Simulation summary

Ba2YPd3Sb4 (C222), Sn substituting for Sb (site 2 of 3), 1 in 12 / HSE06 hybrid DFT / substitution energy: 0.19 eV
Cu₈Zn₄Al₇Ga (Fmm2) / SevenNet-l3i5 (machine-learned potential) / formation enthalpy: -0.17 eV/atom
Pb₅SSe₂Te₂(010) surface (Immm), 9.3 Å film / PET-OMat-S (machine-learned potential) / E_surf: 0.17 J/m2
UFe3B2 (P6/mmm), neutral B vacancy, 36-atom cell, from the pure elements / r2SCAN meta-GGA (remark: doubtful: it includes the strain energy of another functional's geometry) / formation enthalpy: 2.69 eV
Be₂Zn₃SSe₄ (I-4m2), point defect P_S, 1 in 5 / r2SCAN+D3(BJ)-ATM / total spin magnetic moment of the cell: 1 Bohr magnetons / maximum atom-resolved spin moment: 0.329 Bohr magnetons
YAuBi2 (P4/mmm), neutral Au-on-Bi antisite, 32-atom cell / DFT (PBEsol) / N(E) within ~0.4 eV of EF: 0.461 states/eV per atom
LaCu₄P₃ (P4/mmm), point defect V_Cu⁰, 32-atom cell / HSE06 hybrid DFT / N(E) within ~0.4 eV of EF: 0.298 states/eV per atom
epsilon-Cu₃Sn (Pmmn) / MACE-MPA-0 (machine-learned potential) / average volume per atom: 14.4 Å³ per atom; vs experimental value: volume = 14.05 Å³/atom (diffraction)
Ta₆Nb(10-10) surface (R-3), 10.6 Å film / SevenNet-0 (machine-learned potential) / E_surf: 2.43 J/m2
auricupride (AuCu₃), point defect Pt_Cu, 1 in 24 / DFT (PBEsol) / substitution energy: -0.22 eV
InGa₅Al₂P₈ (Pm), point defect Al_Ga⁰ (site 1 of 5), 32-atom cell, from the pure elements / DFT-LDA (remark: doubtful: it includes the strain energy of another functional's geometry) / formation enthalpy: -0.47 eV
RbMg4Bi3 (P4/mmm), K substituting for Rb, 1 in 4 / DD-RSH-CAM / computed widest DOS gap near the Fermi level EF: 0.939 eV / computed highest occupied to lowest unoccupied eigenvalue gap: 0.939 eV
BaSrPt₂Al₃ (Cm) / r2SCAN meta-GGA / average distance from Ba to its 15 nearest neighbors: 3.576 Å
AgCuF6 (R-3), (11-20) surface, 13.1 Å film / DFT (PBEsol) (remark: doubtful) / maximum atom-resolved spin moment: 0.362 Bohr magnetons
TaSn₂S₄Se₂ (P-3m1), point defect Al_Sn, 1 in 8 / rVV10 / substitution energy: -1.15 eV
V₄AuC₃ (P6₃/mmc) / r2SCAN+SOC / N(E) within ~0.4 eV of EF: 0.566 states/eV per atom